| crystal | symmetry | theory | calculated lowest direct band-gap energy E_dir [eV] | experimental value |
|---|---|---|---|---|
| indium sulfide InS | P6₃/mmc | rev-vdW-DF2 | 0.673 | InS (Pnnm): smallest direct gap = 2.45 eV (single crystal, 290 K, electroreflectance) |